First-principles data

Calculations on rhombohedral chromic fluoride (space group R-3c) with BLYP yield a volume of 13.2 Å³/atom.

With vdW-DF2, we obtain for CsYTe3O8 (space group R-3) a volume of 19.1 Å³/atom. Measurements on it find a volume of 17.48 Å³/atom (298 K, diffraction).

Calculations on orthorhombic VMgLiO4 (space group Cmcm) with revPBE+D3 yield a formation energy of -2.48 eV/atom.

With r2SCAN0, we obtain for hexagonal chromium(I) hydride (space group P6_3/mmc) (remark: in its own antiferromagnetic order) a magnetic moment of 0.00 μB/atom.

With revPBE, we obtain for triclinic NaCaB5O6(OH)6·5H2O (space group P-1) a calculated band gap of 5.06 eV.

Calculations on CaTa2O6 (space group Pnma) with r2SCAN+D3 yield a formation energy of -3.31 eV/atom.

Calculations on olivine lithium magnesium orthophosphate with DFT-PBE yield a calculated least direct gap of 5.45 eV.

Calculations on LaNiO2 (space group P4/mmm) with DFT-HSE06 (remark: in its own antiferromagnetic order) yield a magnetic moment of 0.00 μB/atom.

With HSE06+D3, we obtain for orthorhombic manganic oxide (space group Pbca) a spin moment of Mn of 3.35 μB. Experiment gives Mn2O3 (Pbca) an ordered moment of 3.5 μB (for Mn, 2 K, neutron powder diffraction).

Calculations on Ag2CrO4 (space group Pnma) with rev-vdW-DF2 yield a formation energy of -1.16 eV/atom. Measurements on Ag2CrO4 (Pnma) find a formation enthalpy of -731.5 kJ/mol (298 K, Barin's thermochemical tables).

With DFT-r2SCAN, we obtain for ottemannite ditin trisulfide a formation energy of -0.49 eV/atom. Measurements on it find a formation enthalpy of -263.59 kJ/mol (298 K).

Calculations on alpha-Fe2O3 (space group R-3c) with PBE0 yield a spin moment of Fe of 3.93 μB. Experiment gives it an ordered moment of 4.9 μB (α, for Fe, 4.2 K).